1. monoclinic Ti$_{2}$WHfO$_{8}$ (Pm), biaxial ε$_{∥}$ = -0.5%, (001) plane: LAK (remark: doubtful) electronic density of states near the Fermi level (within about 0.4 eV) 0.394 states/eV per atom
2. rhombohedral Co$_{3}$RuSi$_{8}$ (R$\bar{3}$m), biaxially strained by +2.4% in the (0001) plane, cell otherwise fixed: DFT (PBEsol) electronic density of states near the Fermi level (within about 0.4 eV) 0.406 states/eV per atom, strain-induced change in total energy 18.79 meV atom⁻¹, avg. in-plane stress (+ = tension) 9.065 GPa
3. Pt5Se4 (P21/c), -4.5% biaxial strain in the (001) plane: rSCAN electronic density of states near the Fermi level (within about 0.4 eV) 0.280 states/eV per atom
4. orthorhombic CoGe$_{2}$ (Cmce): r2SCAN meta-GGA electronic density of states near the Fermi level (within about 0.4 eV) 0.386 states/eV per atom
5. trigonal Nb$_{3}$WS$_{7}$Se (P3m1), biaxial ε$_{∥}$ = -0.5%, (0001) plane: GFN1-xTB (tight binding) electronic density of states near the Fermi level (within about 0.4 eV) 0.764 states/eV per atom, strain-induced change in total energy 0.293 meV atom⁻¹, avg. in-plane stress (+ = tension) -0.756 GPa
6. Sn4Pb4C5Ge3 (P3m1): rev-vdW-DF2 electronic density of states near the Fermi level (within about 0.4 eV) 0.311 states/eV per atom
7. monoclinic Pt$_{4}$Ge$_{3}$Si$_{3}$ (Pm): DFT (PBEsol) electronic density of states near the Fermi level (within about 0.4 eV) 0.248 states/eV per atom
8. tetragonal Pd$_{2}$MnSb (P4/mmm), AFM, alternating (110) planes: PW91 electronic density of states near the Fermi level (within about 0.4 eV) 0.598 states/eV per atom, maximum local spin moment 3.899 Bohr magnetons [lab value: Pd2MnSb (Fm-3m): ordered moment 4.4 μB (for Mn, magnetic and neutron diffraction study)]
9. hexagonal Ga$_{2}$InMn$_{9}$ (P$\bar{6}$2m), biaxial ε$_{∥}$ = -1%, (0001) plane: DFT-LDA electronic density of states near the Fermi level (within about 0.4 eV) 1.138 states/eV per atom, spin polarisation near the Fermi level -10.63 %, maximum local spin moment 0.692 Bohr magnetons
10. WMoS4 (Pm), -2.4% biaxial strain in the (001) plane: DFT (PBEsol) electronic density of states near the Fermi level (within about 0.4 eV) 0.294 states/eV per atom
11. orthorhombic CuAgO$_{4}$ (Imma), -1% uniaxial strain parallel to [010]: DFT (PBE) electronic density of states near the Fermi level (within about 0.4 eV) 0.691 states/eV per atom, spin polarisation near the Fermi level -1.67 %, maximum local spin moment 0.024 Bohr magnetons, strain-induced change in total energy 0.541 meV atom⁻¹, uniaxial stress (+ tensile, − compressive) -1.149 GPa
12. Ti3VO8 (C222), -2% uniaxial strain along [100]: DFT (PBE) (remark: doubtful) electronic density of states near the Fermi level (within about 0.4 eV) 0.274 states/eV per atom, spin polarisation near the Fermi level 91.32 %
13. monoclinic Hf$_{3}$CN$_{2}$ (C2/m): DFT (PBE) electronic density of states near the Fermi level (within about 0.4 eV) 0.252 states/eV per atom, relative energy taking the C2/m atomic ordering with 44% unlike-species pairs as zero -5.109 meV atom⁻¹
14. Mn2Fe3Ni7 (Fmmm), -0.5% biaxial strain in the (001) plane: DFT-LDA electronic density of states near the Fermi level (within about 0.4 eV) 1.250 states/eV per atom, spin polarisation near the Fermi level -0.07 %, maximum local spin moment 2.512 Bohr magnetons
15. tetragonal Pd$_{2}$PtFe$_{9}$ (P4/mmm): DFT (PBEsol) electronic density of states near the Fermi level (within about 0.4 eV) 1.153 states/eV per atom, spin polarisation near the Fermi level -45.16 %, maximum local spin moment 2.670 Bohr magnetons
16. trigonal Nb$_{5}$HfCN$_{5}$ (P3m1), pressurized to 12 GPa: r2SCAN meta-GGA electronic density of states near the Fermi level (within about 0.4 eV) 0.381 states/eV per atom